DFT results

Calculations on FeC2N2S2 (P-1) with rVV10 yield a volume of 15.6 Å³ per atom. Measurements on FeC2N2S2 (C2/m) find a volume of 16.92 Å³/atom (10 K, diffraction).

Calculations on MgLi<sub>2</sub> (Fd-3m, no. 227) with r²SCAN yield a lowest optical phonon at the zone centre (negative if imaginary) of 73.94 cm⁻¹.

Calculations on NaLiTa<sub>2</sub>O<sub>6</sub> (Cmmm, no. 65) with r²SCAN yield a formation energy of -2.89 eV per atom.

With PET-OMAD-S (machine-learned potential), we obtain for InGa2SbAs2 (P3m1) a bulk modulus of 54 GPa.

With vdW-DF-cx, we obtain for MnFe<sub>4</sub>Pt<sub>2</sub>Ni<sub>3</sub> (Pm, no. 6) a magnetic moment of 1.71 μB per atom.

With GGA-PBE, we obtain for In<sub>5</sub>GaAs<sub>5</sub>Sb (P3m1, no. 156) a volume of 30.0 Å³ per atom.

Calculations on Hf<sub>5</sub>As<sub>5</sub>O<sub>2</sub> (C2/m, no. 12) with GGA-PBE yield a mean distance from the As site to its first shell of neighbours of 2.793 Å.

Calculations on SiC (P-6m2) with rev-vdW-DF2 yield a volume of 13.8 Å³ per atom. In the lab, SiC (R3m) shows a volume of 10.35 Å³/atom (diffraction).

With PET-OMat-S (machine-learned potential), we obtain for Au3Sb (Pmmn) (remark: doubtful: it relaxed to a cell whose proportions differ from the given one's by over 8%) a volume of 20.3 Å³ per atom.

With GGA-PBE, we obtain for a 2D sheet of NbS<sub>2</sub> a density of states within about 0.2 eV of the Fermi level of 0.890 states/eV per atom and a mean in-plane Young's modulus of the sheet of 89.14 N/m.

Calculations on ordered InSe<sub>0.25</sub>S<sub>0.75</sub> (Pm, no. 6) with PET-OMat-S (machine-learned potential) (remark: doubtful: it relaxed to a cell whose proportions differ from the given one's by over 8%; without LO-TO splitting) yield a highest zone-center phonon of 308 cm⁻¹.

With MACE-MPA-0 (machine-learned potential), we obtain for SrPbTi2O6 (I-42m) a lowest optical phonon at the zone centre (negative if imaginary) of -154.2 cm⁻¹.